Computed values

When Dy3Cu3Sb4 in I-43d is calculated with GGA-PBE, the formation enthalpy is -0.73 eV atom⁻¹.
We ran r²SCAN on Cs3TaO4 in I-42m and found that its formation enthalpy is -2.39 eV atom⁻¹.
When SrGeOS2 in P2_12_12_1 is calculated with r2SCAN+rVV10, the formation enthalpy is -1.75 eV atom⁻¹.
We ran r2SCAN+D4 on claudetite II (As2O3) in P2_1/c and found that its theoretical lowest direct bandgap is 3.84 eV. In the lab, it shows a band gap of 4.0 eV (monoclinic).
We ran r²SCAN on FeTiN2 in I41/amd and found that its net spin moment is 0.00 μB/atom.
We ran r²SCAN on TaB in Cmcm and found that its G-modulus is 228 GPa and its Young's modulus of elasticity is 547 GPa.
When BaMgSiO4 in P6_3 is calculated with r²SCAN, the theoretical energy band gap is 4.85 eV.
We ran r2SCAN+rVV10 on Tl2PbHgSe4 in I-42m and found that its cell volume per atom is 28.1 Å3/atom.
When Ta2AlC MAX phase in P6_3/mmc (non-spin-polarized) is calculated with r²SCAN, the mass per unit volume is 11.67 g/cm^3, the cohesive energy is 7.37 eV atom⁻¹ and the density of states at the Fermi energy is 0.31 per eV per atom. Measurements on Ta2AlC (P63/mmc) find a density of 11.46 g/cm³.
We ran r2SCANh on LaAgO2 in P6_3/mmc and found that its theoretical lowest direct bandgap is 4.17 eV, its mass per unit volume is 5.97 g/cm^3 and its formation energy with respect to competing phases is -2 meV/atom.
When Sr2LaTi2O7 in I4mm is calculated with r²SCAN, the mass per unit volume is 5.55 g/cm^3, the formation energy with respect to competing phases is -1 meV/atom, the cohesive energy is 6.50 eV atom⁻¹ and the density of states at the Fermi energy is 0.16 per eV per atom.
When SmMnCoSi2 in I-4m2 is calculated with GGA-PBEsol, the G-modulus is 71 GPa and the Young's modulus of elasticity is 183 GPa.
We ran HSE on NaAlS2 in Pna21 and found that its formation enthalpy is -1.35 eV atom⁻¹.
We ran r2SCAN+D4 on SbOF3 in I-43m and found that its lattice energy (E_latt) is 122.9 kJ/mol.
We ran r2SCAN+rVV10 on HgTe in F-43m and found that its formation enthalpy is -0.16 eV atom⁻¹. Experiment gives HgTe (F-43m) a formation enthalpy of -7.6 kcal/mol (298 K).
When NiMn2O4 in Fdd2 is calculated with r2SCAN+U+rVV10, the net spin moment is 0.00 μB/atom. In the lab, NiMn2O4 (phase not stated) shows a saturation moment per atom of 0.25 μB (4.2 K, cation distribution parameter y = 0.93).
When AlH8PO8 in I-4c2 is calculated with r2SCAN+rVV10, the mass per unit volume is 1.90 g/cm^3, the formation energy with respect to competing phases is 81 meV/atom and the cohesive energy is 4.32 eV atom⁻¹.
When LiV2F6 in P312 (element: V) is calculated with PBEsol+U+V, the average U value from linear response theory is 5.92 eV, the average metal–ligand intersite Hubbard V from linear response is 1.36 eV and the d character of the VBM (PBEsol+U+V) is 83 %.
When Rb2Ag(CN)2 in P-1 is calculated with r²SCAN, the formation enthalpy is -0.14 eV atom⁻¹.
We ran HSE on ReTeSe in F-43m and found that its theoretical lowest direct bandgap is 1.11 eV.
We ran r²SCAN on SrB2C4 in Cmcm and found that its net spin moment is 0.00 μB/atom.
We ran PBEsol+DMFT at 600 K with a fixed double counting on NiCo2FeSe4 in I-42m (double counting: fixed, kelvin: 600) and found that its DMFT magnetic-ion character of the band-edge states (lesser of the two edge values, 0 if there is no gap or a broad band defines it) is 0.0 %.
We ran r²SCAN on GdPd2Si2 in I4/mmm and found that its cell volume per atom is 17.2 Å3/atom.
When BiPd4Te7 in P3m1 is calculated with optB86b-vdW, the formation enthalpy is -0.33 eV atom⁻¹.
We ran r²SCAN on CoO2 in I4_1/amd and found that its largest atom-resolved magnetic moment is 0.59 Bohr magnetons, its saturation magnetisation μ_0M_s is 0.41 T, its magnitude of the spin polarisation P at the Fermi energy is 83 % and its energy of the lowest non-ferromagnetic order relative to the ferromagnetic state is 11 meV per magnetic atom.
When ScVN2Cl2 in P2_1/m is calculated with GGA-PBE, the net spin moment is 0.00 μB/atom.
We ran r²SCAN on LuHfTaO6 in Cc and found that its cell volume per atom is 11.7 Å3/atom.
When KNbF6 in Fm-3m is calculated with r²SCAN, the mass per unit volume is 2.17 g/cm^3, the formation energy with respect to competing phases is 13 meV/atom and the cohesive energy is 4.96 eV atom⁻¹.
When CuNbO3 in C2/m (compare: unasked) is calculated with RPBE, the volume calculated with the RPBE functional is 15.04 Å3/atom and the E_form (GGA-RPBE) is -1.854 eV atom⁻¹. Measurements on it find a volume of 13.54 Å³/atom (diffraction).
We ran r²SCAN on CrSbO4 in Cmmm and found that its formation enthalpy is -1.94 eV atom⁻¹.
When LuCuMg3S5 in Cmcm is calculated with r²SCAN, the net spin moment is 0.00 μB/atom.
When Y4CF6 in P4_2/nmc is calculated with r²SCAN, the mass per unit volume is 4.78 g/cm^3 and the cohesive energy is 5.95 eV atom⁻¹.